Calculated properties

rubidium hexafluorosilicate (Fm-3m) was studied in PBEsol, where its average volume per atom equals 16 A^3/atom. Within PBEsol, rorisite (CaFCl) is found to have an average volume per atom of 17 A^3/atom. As measured, it has a volume of 17.23 Å³/atom (diffraction). In$_2$Ni (I4/mcm) was studied in PBE, where its average volume per atom equals 19 A^3/atom. Within PET-OMAD-S (machine-learned potential), Ta3Sb (Pm-3n) is found to have an average volume per atom of 18 A^3/atom. Measurements on it find a volume of 18.24 Å³/atom (diffraction). Within PET-OMAD-S (machine-learned potential), B1 calcium sulfide is found to have an average volume per atom of 22 A^3/atom. Measurements on it find a volume of 23.03 Å³/atom (diffraction). Within PBE, Ta$_3$NbP$_4$ (C2) is found to have an average volume per atom of 16 A^3/atom. Within r2SCAN, In$_2$AlNAs$_2$ (I-4m2) is found to have an average volume per atom of 22 A^3/atom. Within r2SCAN+SOC, NaNCSe (R3m) is found to have an average volume per atom of 21 A^3/atom. Within LDA, Zn$_2$SeTe (P-4m2) is found to have an average volume per atom of 24 A^3/atom. Within rSCAN, potassium fluoride (Fm-3m) is found to have an average volume per atom of 19 A^3/atom. As measured, it has a volume of 19.11 Å³/atom (diffraction). Within AM05, Ni$_2$C (I4/mcm) is found to have an average volume per atom of 8 A^3/atom. RuO2 (P42/mnm) was studied in PBE, where its average volume per atom equals 11 A^3/atom. Experimentally, it has a volume of 10.45 Å³/atom (diffraction). Within PET-MAD-S 1.6 (machine-learned potential), β1-Cu3Al (Fm-3m) is found to have an average volume per atom of 12 A^3/atom. Na$_2$HgO$_2$ (I4/mmm) was studied in PET-MAD-S 1.6+D3(BJ) (machine-learned potential), where its average volume per atom equals 15 A^3/atom. Measurements on Na2HgO2 (I4/mmm) find a volume of 15.49 Å³/atom (diffraction). Within PBEsol, cubic tantalum carbide (at 8 GPa) is found to have an average volume per atom of 11 A^3/atom. As measured, TaC (Fm-3m) at ambient pressure has a volume of 11.04 Å³/atom (diffraction). alpha-tantalum hemicarbide (+2% uniaxial strain along [0001]) was studied in PBEsol, where its average volume per atom equals 14 A^3/atom. As measured, unstrained Ta2C (P-3m1) has a volume of 13.77 Å³/atom (293 K, diffraction). BaCu$_2$Se$_2$ (I4/mmm) was studied in PBEsol, where its average volume per atom equals 21 A^3/atom. Measurements on BaCu2Se2 (I4/mmm) find a volume of 21.52 Å³/atom (diffraction). Within rev-vdW-DF2, D022-TiGa$_3$ (I4/mmm) (-0.5% biaxial strain in the (001) plane) is found to have an average volume per atom of 15 A^3/atom. As measured, unstrained TiGa3 (I4/mmm) has a volume of 15.75 Å³/atom (diffraction). potassium tetrafluorobromate (I4/mcm) was studied in LDA, where its average volume per atom equals 16 A^3/atom. As measured, it has a volume of 17.61 Å³/atom (diffraction). Within PBE, TiAg (P4/nmm) is found to have an average volume per atom of 17 A^3/atom. Experimentally, TiAg (P4/mmm) has a volume of 17.17 Å³/atom (diffraction). carbon (R-3m) (-3% biaxial strain in the (0001) plane) was studied in r2SCAN+rVV10, where its average volume per atom equals 8 A^3/atom. Experiment gives unstrained C (Fd-3m) a volume of 5.67 Å³/atom (303 K, diffraction). zinc blende ZnO (+2.25% biaxial strain in the (001) plane) was studied in optB88-vdW, where its average volume per atom equals 12 A^3/atom. Measurements on unstrained ZnO (P63mc) find a volume of 11.90 Å³/atom (293 K, diffraction). TaRuRhAl (P4mm) was studied in r2SCAN, where its average volume per atom equals 15 A^3/atom. Within PBEsol, NbZrN2 (P-6m2) is found to have an average volume per atom of 11 A^3/atom.